Computed values

formula & symmetry & case & lab value & method & remark & result \\
\hline
Fe3Si & Fm-3m & - & saturation moment per atom = 1.15 μB (D0_3, polycrystal, 300 K, MPMS magnetometry) & DFT (PBE) & - & magnetic moment 1.26 μB/atom \\
GaAl & R$\bar{3}$m, #166 & Sn$_{Ga}$ center, Sn doping level: 12.5% & - & DFT (PBE) & doubtful: the k-mesh, or the interpolation on it, may be too coarse & density of states within about 0.4 eV of the Fermi level 0.408 states/eV per atom \\
(11$\bar{2}$0)-oriented YAlN$_2$ surface & R3m, #160 & 6.8 Å thick & - & DFT (PBE) & - & electron affinity 2.13 eV \\
In$_2$PN & P$\bar{4}$m2, #115 & neutral V$_{P}$ center, 32-atom supercell, elemental reference states & - & PET-OMat-S (machine-learned potential) & - & formation energy 0.71 eV \\
alpha-chromia & - & neutral V$_{Cr}$ center, in the chromium-rich limit, using a cell of 40 atoms & - & DFT (PBEsol) & - & formation energy 3.60 eV \\
rutile VO2 & P42/mnm & - & a = 4.54 Å (rutile, X-ray diffraction) & DFT-LDA & - & lattice constant a 4.532 Å; lattice constant c 2.720 Å \\
NbSiC2 & P63mc & Ta substituting for Nb, 1 in 8 & - & DFT (PBE) & - & density of states within about 0.4 eV of the Fermi level 0.392 states/eV per atom \\
InGaBi2 & P3m1 & (11-20) surface, 7.0 Å film & - & DFT (PBE) & - & ionization potential 4.45 eV \\
(010)-oriented Pt$_3$NiSi$_4$ surface & P2$_1$/m, #11 & 8.8 Å thick & - & r2SCAN meta-GGA & - & density of states within about 0.2 eV of the Fermi level 0.337 states/eV per atom \\
lithium orthotitanate & Cmcm, #63 & vanadium atom occupying a Ti lattice site, substituted fraction x = 1/4 & - & AM05 & - & calculated widest gap near the Fermi level 3.501 eV; calculated gap between filled and empty levels 0.159 eV \\
(0001)-oriented omega-phase zirconium surface & - & 14.5 Å thick & - & r2SCAN meta-GGA & - & mean distance to the nearest neighbour 2.988 Å; distance between the film's outermost nuclei 12.28 Å; shortest distance between two atoms 2.909 Å \\
monoclinic gallium telluride & C2/m, #12 & - & a = 17.404, b = 4.077, c = 10.456 Å (on the paper's own axes), density = 5.44 g/cm³ (monoclinic) & PBE+D3(BJ) & - & lattice constant a 17.09 Å; lattice constant b 4.106 Å; lattice constant c 10.40 Å; density 5.530 g/cm³; mean distance to the nearest neighbour 2.560 Å; β of the conventional cell 103.2 ° \\
In2Ga2As3P & Fmm2 & under -1% of biaxial strain in the (010) plane ({100} on the underlying tetragonal axes) & - & DFT (PBEsol) & - & lattice constant a 8.113 Å; lattice constant b 8.279 Å; lattice constant c 11.58 Å \\
(001)-oriented pyrite-type palladium diarsenide surface & - & 12.0 Å thick & - & r2SCAN meta-GGA & - & work function 5.11 eV \\
Ti$_2$TaAlC$_2$ & P6$_3$mc, #186 & Nb$_{Ta}$ center, Nb doping level: 25% & - & DFT (PBEsol) & - & density of states within about 0.4 eV of the Fermi level 0.327 states/eV per atom \\
TaNbAl$_6$ & P4/mmm, #123 & W$_{Nb}$ center, substituted fraction x = 1/4 & - & DFT (PBE) & doubtful: it includes the strain energy of another functional's geometry & substitution energy 1.29 eV \\